Simulation summary

When RbGeCl3 (P21/m) is measured, the optical gap is 3.9 eV (powder, UV-visible absorption edge). Within r²SCAN+rVV10, rubidium germanium trichloride (space group P21/m) is found to have a computed energy band gap of 4.00 eV.

InY2RbS4 (space group P-6m2) was studied in hybrid DFT (HSE06), where its computed energy band gap equals 2.36 eV.

Within hybrid DFT (HSE06), ScLa2K3S6 (space group C2/m) is found to have a computed energy band gap of 3.26 eV.

Ru2MnV3 (space group P4/mmm) was studied in DFT (r2SCAN), where its computed energy band gap equals 0.00 eV.